DFT results

According to LDA, ZnMgO2(001) [I4_1/amd] (10.6 Å thick film) has an ionization potential of 4.9 eV. According to PBE+D3(BJ), an ultrathin sheet of 3R-MoS2 [R3m] (5L) (remark: doubtful) has an ionization potential of 5.3 eV. When MoS2 (2H monolayer, P63/mmc) is measured, the ionisation energy is 6.02 eV (monolayer, UPS). At the PBE0@PBE level, SnGeSSe(11-20) [R3m] (4.0 Å thick film) shows an ionization potential of 5.6 eV. At the HSE06@PBE level, InP(110) (10.5 Å thick film) shows an ionization potential of 5.6 eV. Experiment gives the (110) surface of InP (F-43m) an ionisation energy of 5.69 eV ((110) face, photoelectric threshold). At the LAK level, GaIn4As4Sb(11-20) [R3m] (4.3 Å thick film) shows an ionization potential of 5.2 eV. At the PBEsol level, Zn3MgO4(010) [Cm] (8.1 Å thick film) shows an ionization potential of 5.9 eV. At the LDA level, an ultrathin sheet of BiTeCl [P6_3mc] (2L) (remark: doubtful) shows an ionization potential of 7.0 eV. At the PBEsol level, wurtzite ZnTe(10-10) [P6_3mc] (14.8 Å thick film) shows an ionization potential of 5.1 eV. When ZnTe (cubic) is measured, the ionisation energy is 5.76 eV (298 K, photoelectric threshold). According to PBEsol, P_{Se} in a sheet of MoSe2 (x_P = 7.14%) has an ionization potential of 5.3 eV. At the PBE level, CuPt-ordered GaInSb2(11-20) (4.5 Å thick film) shows an ionization potential of 4.8 eV. At the r2SCAN level, the (001) surface of Ge2Si3 [C2/m] (10.6 Å film, hydrogen-capped) shows an ionization potential of 5.0 eV. At the HSE06@PBE level, KCsS(110) [F-43m] (5.5 Å thick film) shows an ionization potential of 3.8 eV. According to LDA, the (010) surface of InAl3N4 [Cm] (4.8 Å film) has an ionization potential of 5.5 eV. At the r2SCAN level, AlSc4N5(010) [Immm] (4.4 Å thick film) shows an ionization potential of 3.6 eV. According to PBE+D3, AlIn2As2Sb(100) [Imm2] (8.7 Å thick film) has an ionization potential of 4.8 eV. According to PBEsol+D3(BJ), ZnK4As2(11-20) [R-3m] (14.2 Å thick film) has an ionization potential of 2.3 eV. According to r2SCAN, the (11-20) surface of Cd2HgSeTe2 [P3m1] (4.5 Å film) has an ionization potential of 5.5 eV. At the r2SCAN+D3(BJ) level, an ultrathin sheet of MoW2S3Se3 [Cm] (1L) (remark: doubtful) shows an ionization potential of 5.5 eV. At the HSE06@PBE level, an ultrathin sheet of alpha-As2Te3 [C2/m] (1L) shows an ionization potential of 4.9 eV. At the revTPSS level, a thin (11-20)-oriented layer of AlYO3 (around 11 Å in thickness, indices relative to the ordered structure's axes) shows an ionization potential of 6.5 eV. At the HSE06@PBE level, a thin (10-10)-oriented layer of ZnSe (~14 Å thick) shows an ionization potential of 6.3 eV. At the PBE level, GeSiO4(001) [P2_1] (21.4 Å thick film) shows an ionization potential of 8.1 eV. According to PBE, LuF3(11-20) [P-3m1] (5.8 Å thick film) has an ionization potential of 8.3 eV. At the rSCAN level, an ultrathin sheet of paraguanajuatite (Bi2Se3) (2L) shows an ionization potential of 5.9 eV.